First-principles data

Calculations on Ti<sub>3</sub>GeO<sub>8</sub> (space group Cm, No. 8) with PET-OMat-S+D3(BJ) (machine-learned potential) yield a volume of 11 Å³ per atom.

With MACE-MPA-0 (machine-learned potential), we obtain for Pd<sub>3</sub>Ni<sub>3</sub>Cd<sub>2</sub>N<sub>2</sub> (space group P4mm, No. 99) (remark: doubtful: it relaxed to a cell whose proportions differ from the given one's by over 8%) a ΔE<sub>f</sub> of 0.0 eV/atom.

With GGA-PBEsol, we obtain for Ba<sub>2</sub>CaWS<sub>6</sub> (space group I4/m, No. 87) (biaxially strained by +3% in the (100) plane) a strain-induced change in total energy of 11.85 meV atom⁻¹ and a mean biaxial stress (tension positive) of 2.615 GPa.

Calculations on ScSbSe<sub>2</sub>Te (space group R3m, No. 160) with SevenNet-l3i5+D3(BJ) (machine-learned potential) yield a volume of 27 Å³ per atom.

With RPBE, we obtain for Li<sub>9</sub>Ge<sub>4</sub> (space group P6<sub>3</sub>/mmc, No. 194) (remark: doubtful: it includes the strain energy of another functional's geometry) a ΔE<sub>f</sub> of -0.3 eV/atom.

Calculations on PbSiPAs (space group R3m) with r2SCAN+rVV10 (remark: doubtful) yield a DOS within ~0.2 eV of E<sub>F</sub> of 0.287 states/eV per atom.

Calculations on SrZrS2F2 (space group P4mm) with SevenNet-0 (machine-learned potential) yield a polycrystalline shear modulus in the Voigt-Reuss-Hill approximation of 39.17 GPa, an isotropic Young's modulus in the Voigt–Reuss–Hill (VRH) scheme of 104.0 GPa, a stiffness matrix element C11 of 144.1 GPa, a stiffness matrix element C12 of 58.42 GPa, a stiffness matrix element C13 of 83.06 GPa and a stiffness matrix element C33 of 184.6 GPa.

Calculations on orthorhombic BaTiO<sub>3</sub> (+3% uniaxial deformation along [010]) with GGA-PBE yield a strain-induced change in total energy of 4.985 meV atom⁻¹ and a longitudinal stress in uniaxial tension (+) or compression (−) of 3.959 GPa.

Calculations on CoNiCuAl3 (space group Amm2) (+3% shear strain between [100] and [001]) with EAM (force field) yield a strain-induced change in total energy of 2.373 meV atom⁻¹ and a shearing stress (τ) of 1.900 GPa.

With revPBE, we obtain for ZrCuSi<sub>2</sub> (space group P4/nmm, No. 129) ((001) biaxial strain, ε<sub>∥</sub> = -3%, ε<sub>⊥</sub> = 0) a DOS within ~0.2 eV of E<sub>F</sub> of 0.391 states/eV per atom.

With SevenNet-0+D3(BJ) (machine-learned potential), we obtain for ScAlN<sub>2</sub> (space group R-3m, No. 166) a volume of 10 Å³ per atom.

Calculations on Ba<sub>2</sub>ZrTiO<sub>6</sub> (space group Fm-3m, No. 225) (-1% uniaxial deformation along [110]) with revTPSS yield a calculated band gap E<sub>g</sub> of 2.5 eV. In the lab, unstrained Ba2ZrTiO6 (alloy, Pm-3m) shows a band gap of 3.3 eV (diffuse reflectance).

With LDA, we obtain for wurtzite GaSb a stiffness matrix element C44 of 26.95 GPa.

With AM05, we obtain for hexagonal MnPtGa (space group P6<sub>3</sub>/mmc, No. 194) a DOS within ~0.2 eV of E<sub>F</sub> of 0.629 states/eV per atom, a spin polarisation near the Fermi level of -32.83 % and a highest spin moment of any atom of 3.562 μ_B.

Calculations on SnGeO<sub>4</sub> (space group I4<sub>1</sub>md, No. 109) (biaxially strained by -1.5% in the (001) plane) with GGA-PBEsol yield a volume of 11 Å³ per atom.

With SevenNet-l3i5 (machine-learned potential), we obtain for layered hexagonal AlN (space group P63/mmc) (-0.75% biaxial strain in the (10-10) plane) a strain-induced change in total energy of 0.941 meV atom⁻¹ and a mean biaxial stress (tension positive) of -2.055 GPa.

With GFN1-xTB (tight binding), we obtain for wurtzite InN (biaxially strained by -2.25% in the (10-10) plane) a volume of 17 Å³ per atom. In the lab, unstrained InN (P63mc) shows a volume of 15.39 Å³/atom (diffraction).

Calculations on ZrCl3 (space group P63/mcm) (-1.2% biaxial strain in the (10-10) plane) with PBE+D3(BJ) (remark: doubtful: the average over energy may be far from the value at the Fermi level itself, and can even change the other way) yield a DOS within ~0.2 eV of E<sub>F</sub> of 0.376 states/eV per atom.

Calculations on TaNbCo<sub>6</sub> (space group P-6m2, No. 187) (-1.5% uniaxial deformation along [11-20]) with GGA-PBE yield a calculated band gap E<sub>g</sub> of 0.0 eV.

Calculations on CdHgSe<sub>2</sub> (space group P3m1, No. 156) ((0001) biaxial strain, ε<sub>∥</sub> = +1%, ε<sub>⊥</sub> = 0) with HSE06 yield a calculated direct band gap of 0.546 eV.

With GGA-PBEsol, we obtain for ZrSiO<sub>4</sub> (space group P6<sub>3</sub>mc, No. 186) (biaxially strained by +2% in the (0001) plane) a lattice parameter a of 5.946 Å, a c-axis lattice parameter of 9.250 Å, a density ρ of 2.150 g/cm^3, an avg. NN distance r<sub>NN</sub> of 1.682 Å, a shortest Si–neighbor distance in the first coordination shell of 1.631 Å and a longest Si bond length in the first coordination shell of 1.634 Å. In experiments on unstrained ZrSiO4 (zircon, I41/amd), the density is 4.6 g/cm³ (natural zircon sand grains).

Calculations on anatase-type SnO<sub>2</sub> (pressurized to 9 GPa) with GGA-PBEsol (remark: doubtful) yield a volume of 13 Å³ per atom. In experiments on SnO2 (P42/mnm) at ambient pressure, the volume is 11.91 Å³/atom (diffraction).

Calculations on SrCa<sub>2</sub>F<sub>6</sub> (space group P-3m1, No. 164) with GGA-PBE yield a volume of 15 Å³ per atom.

Calculations on GeSiN2O (space group Cm) (-0.75% biaxial strain in the (100) plane) with GGA-PBEsol yield an orientationally averaged effective hole mass (harmonic average) of 1.782 mₑ, a strain-induced change in total energy of 1.473 meV atom⁻¹ and a mean biaxial stress (tension positive) of -2.211 GPa.